We ran HSE06 on WTi3Se5Te3 (P3m1) and found that its computed Eg is 0.00 eV.
When trigonal AlCoCu (#156) (same cell size and shape as CoAgAl) is calculated with PBE, the density of electronic states g(E) within roughly 0.2 eV on either side of the Fermi level is 0.800 states/eV per atom, the average Fermi velocity is 2.662 10⁵ m/s, the degree of spin polarisation around EF is -47.16 % and the maximum local spin moment is 1.340 μB.
When tetragonal Ge4Ni3Pt (#123) (external pressure of 5 GPa) is calculated with RPBE, the computed Eg is 0.00 eV.
When In2GaAlO6 (R3) (+0.8% biaxial strain in the (0001) plane) is calculated with HSE06@PBE, the computed Eg is 3.42 eV.
When monoclinic Cd5Co2Zr4 (#10) is calculated with PBE, the cell volume per atom is 20.4 Å3/atom.
When monoclinic Hf2MoSi4Ti (#6) is calculated with r2SCAN, the density of electronic states g(E) within roughly 0.2 eV on either side of the Fermi level is 0.462 states/eV per atom.
We ran PBE+D3(BJ) on WMoS4 (P-6m2) (+2.4% uniaxial strain along [0001]) and found that its cell volume per atom is 17.7 Å3/atom.
We ran revPBE on orthorhombic GeSn (#44) and found that its density of electronic states g(E) within roughly 0.2 eV on either side of the Fermi level is 0.098 states/eV per atom.
When orthorhombic AlInN3Y (#44) is calculated with PET-OMat-S (machine-learned potential) (remark: without LO-TO splitting), the maximum zone-center phonon frequency (no LO-TO splitting) is 575 cm-1.
When monoclinic BiNbO10Ta2 (#6) is calculated with PET-OMat-S (machine-learned potential), the cell volume per atom is 15.1 Å3/atom.
We ran PBE on ZrO2 (P42/nmc) and found that its lowest optical-branch frequency at the BZ center (negative for an imaginary mode) is 73.71 cm-1, its average high-frequency dielectric constant is 5.471, its n_avg (long-wavelength limit, mean over directions) is 2.339 and its optical birefringence (extraordinary minus ordinary) is -0.160. When ZrO2 (P42/nmc) is measured, the electronic permittivity is 4.9 (tetragonal, average over directions). When ZrO2 (baddeleyite, P21/c) is measured, the size of the birefringence is 0.07 (single crystal, at 589 nm). When ZrO2 (tetragonal, P42/nmc) is measured, the refractive index is 2.05 (film, visible region, approximate).
We ran r2SCAN on rock-salt TaC (Fm-3m) and found that its cell volume per atom is 11.1 Å3/atom. Experimentally, it has a volume of 11.04 Å³/atom (diffraction).